Computed values

DFT-PBE predicts that the (11-20) facet of lanthanum yttrium oxide (P3m1, No. 156) (5.7-Å-thick slab) has an average nearest-neighbor distance ⟨dNN⟩ of 2.199 angstrom, a film thickness (nucleus to nucleus) of 4.383 angstrom and a smallest interatomic separation of 2.077 angstrom.

BLYP gives the (010) surface of NiSi (Pmmn) (14.6 Å film) a workfunction of 4.26 eV. Experimentally, NiSi (Pnma) has a work function of 4.84 eV.

DFT-HSE06 predicts that the (1 1 0) facet of cubic boron phosphide (11.2-Å-thick slab) has a calculated energy gap of 1.04 eV. In experiments on bulk BP (F-43m), the band gap is 2.0 eV (300 K).

DFT-PBEsol predicts that the (001) surface of rock-salt NbC (Fm-3m) (9.0 Å film) (remark: doubtful: it includes the strain energy of another functional's geometry) has a surface formation energy of 1.72 J/m2. Measurements on NbC (Fm-3m) find a mean surface energy of 2.35 J/m².

vdW-DF-C09 predicts that a two-dimensional crystal of GeBi2Te4 (R3m, No. 160) (layer count 2) (remark: doubtful) has a workfunction of 4.32 eV.

DFT (LDA) gives S-site P (PS) (next to 3 Zr) in ZrMoS4 (P-6m2, No. 187) (-1.6% (0001) epitaxial strain, dopant fraction 1/16) (remark: doubtful: it includes the strain energy of another functional's geometry) a substitution energy of 2.63 eV.

DFT-PBE predicts that S-site Cl (ClS) (site 1 of 2) in Zn4S2SeTe (Pmm2, No. 25) (12.5% Cl-doped, -3% (010) epitaxial strain ({100} in tetragonal indexing)) has a calculated largest energy gap near the Fermi level of 0.834 eV and a calculated energy gap between occupied and unoccupied states of 0.000 eV.

DFT-PBEsol gives Pd3PtGe4 (Pm, No. 6) a calculated energy gap of 0.00 eV.

DFT-HSE06 gives Cs2IBr (P4/mmm, No. 123) a calculated energy gap of 5.09 eV.

DFT-PBE gives a neutral vacancy on the Pb sublattice (VPb) in PtHg2GaPb2 (R-3m, No. 166) (periodic cell with 24 atoms) a mean density of states in a window of roughly ±0.4 eV centred on EF of 0.426 states/eV per atom.

DFT-r2SCAN gives N-site O (ON) in In3NPAs (P3m1, No. 156) (dopant: O, 25%) a mean density of states in a window of roughly ±0.4 eV centred on EF of 0.094 states/eV per atom.

DFT-PBEsol predicts that a neutral H interstitial in Tl3ClBr2 (P-6m2) (under -2.4% of biaxial strain in the (0001) plane (on the ordered crystal's own axes), 24-atom cell, from the pure elements) (remark: doubtful: it includes the strain energy of another functional's geometry) has a formation energy E_f of 1.71 eV.

DFT-PBE predicts that B2 ScAg (Pm-3m, No. 221) (remark: doubtful: it includes the strain energy of another functional's geometry) has an enthalpy of formation of -0.28 eV atom⁻¹. In the lab, it shows a formation enthalpy of -52.5 kJ/mol.

DFT-PBE gives the (1 0 0) facet of vanadium dioxide(B) (C2/m, No. 12) (17.2-Å-thick slab) a workfunction of 4.60 eV. When VO2 (P21/c) is measured, the work function is 4.81 eV.

MACE-MPA-0 (machine-learned potential) gives a neutral vacancy on the Al sublattice (VAl) in aluminum nitride (I4/mmm, No. 139) (-2% biaxial (001) strain, 32-atom supercell, N-rich conditions) a formation energy E_f of 4.82 eV.

RPBE predicts that the (10-10) facet of CoCu (P-3m1, No. 164) (8.7-Å-thick slab) has a mean density of states in a window of roughly ±0.2 eV centred on EF of 0.688 states/eV per atom, an electron spin polarization in an energy window around EF of -51.82 % and a maximum site-projected spin moment of 1.812 μB.

GFN1-xTB (tight binding) gives rhombohedral bismuth(III) selenide (R-3m, No. 166) an atomic volume of 25.6 Å3/atom. Experimentally, it has a volume of 28.38 Å³/atom (diffraction).

MACE-MPA-0 (machine-learned potential) gives YMn6Sn2Ge4 (P-6m2) an atomic volume of 16.0 Å3/atom.

SevenNet-0 (machine-learned potential) predicts that Zr2SnSiO8 (I-4m2, No. 119) has a bulk elastic modulus of 183 GPa.

DFT (LDA) gives Cu2InAlO4 (C2/m, No. 12) an average electron effective mass of 0.55 m0.

DFT-r2SCAN gives the (11-20) facet of FeNiSe2 (P-3m1, No. 164) (5.4-Å-thick slab) (remark: doubtful: it includes the strain energy of another functional's geometry) a surface formation energy of 0.60 J/m2.

PW91 gives HfTiGe2Si2 (C2) (remark: doubtful: it includes the strain energy of another functional's geometry) an enthalpy of formation of -0.41 eV atom⁻¹.

DFT-PBEsol gives Se-site Bi (BiSe) in a sheet of Al2TeSe (sublattice concentration 1/9) (remark: doubtful) an electron affinity (EA) of 4.99 eV.

DFT-PBE predicts that BaSn (Cmcm) (remark: doubtful) has an average Fermi velocity of 3.141 10⁵ m/s.